Computed values

trigonal MgPbSeTe (space group P3m1) was studied in RPBE, where its m_e* equals 0.42 mₑ.

Within DFT (PBEsol), rhombohedral Si2CGe (space group R3m) (biaxial ε_∥ = +1.6%, (0001) plane) is found to have a density of electronic states g(E) within roughly 0.2 eV on either side of the Fermi level of 0.199 states/eV per atom.

orthorhombic PtBa2H6 (space group Cmce) was studied in PET-MAD-S 1.6 (machine-learned potential), where its atomic volume equals 14 Å^3/atom.

Ge5Si3 (space group P3m1) (+1.5% biaxial strain in the (0001) plane, other dimensions held) was studied in PET-MAD-S 1.6 (machine-learned potential) (remark: without LO-TO splitting), where its highest Γ-point phonon frequency equals 393 1/cm.

PtAs2 (space group P-3m1) was studied in PBE+D3(BJ), where its atomic volume equals 18 Å^3/atom. Experiment gives PtAs2 (Pa-3) a volume of 17.71 Å³/atom (diffraction).

Within GW (G0W0 from PBE), rhombohedral BaTiO3 (space group R3m) is found to have a calculated minimum direct band gap of 4.257 eV. As measured, BaTiO3 (tetragonal, P4mm) has a smallest direct gap of 3.13 eV (single crystal, 298 K, from k^2 extrapolation, optical absorption edge).

Within B3LYP, monoclinic InAlGa2Se6 (space group Cm) is found to have a calculated minimum direct band gap of 1.421 eV.

tetragonal SiO2 (silica) (space group I4_1/amd) was studied in HSEsol, where its calculated minimum direct band gap equals 8.888 eV. Experimentally, SiO2 (P42/mnm) has an optical gap of 8.75 eV (single crystal, 290 K, optical absorption threshold).

Sr2H3NO6 (space group P-62m) was studied in DFT (LDA), where its m_e* equals 2.31 mₑ.

Within DFT (PBEsol), rhombohedral NiCo3Si4 (space group R3) is found to have a ρ of 6.719 g/cm3, a mean nearest-neighbor separation of 2.313 Å, a unit-cell parameter a of 6.231 Å, a c-axis lattice parameter of 7.669 Å and a mean Ni-site bond distance (CN = 13) of 2.526 Å.

orthorhombic MoWSe4 (space group Pmma) (+2% biaxial strain parallel to (100), zero out-of-plane strain) was studied in vdW-DF-cx, where its calculated minimum direct band gap equals 1.244 eV. In experiments on unstrained MoWSe4 (alloy, P63/mmc), the smallest direct gap is 1.6 eV (80 K, reflectance).

cubic AuNi7 (space group Fm-3m) was studied in DFT (PBEsol), where its ΔE_f equals 0.1 eV atom⁻¹.

PbSi3C2Ge2 (space group Cm) was studied in DFT (PBEsol), where its unit-cell parameter a equals 10.96 Å, its lattice parameter b equals 3.081 Å, its c-axis lattice parameter equals 8.619 Å, its ρ equals 5.348 g/cm3, its mean nearest-neighbor separation equals 2.099 Å and its interaxial angle β in the conventional cell equals 100.5 degrees.

L12 Cu3Au (space group Pm-3m) (under an applied pressure of 4 GPa) was studied in PW91, where its density of electronic states g(E) within roughly 0.2 eV on either side of the Fermi level equals 0.264 states/eV per atom.

tetragonal Sn2ZnSrO6 (space group P4/mmm) was studied in SevenNet-0 (machine-learned potential), where its ΔE_f equals -1.5 eV atom⁻¹.

cubic WO3 (tungsten trioxide) (space group Pm-3m) (-1.5% [110] uniaxial strain) was studied in DFT (PBEsol), where its ρ equals 7.043 g/cm3, its mean nearest-neighbor separation equals 1.897 Å, its minimum first-shell distance around W equals 1.896 Å, its longest W bond length in the first coordination shell equals 1.901 Å and its mean lateral strain ε_lat equals 0.517 %. Experimentally, unstrained WO3 (P21/c) has a density of 7.13 g/cm³.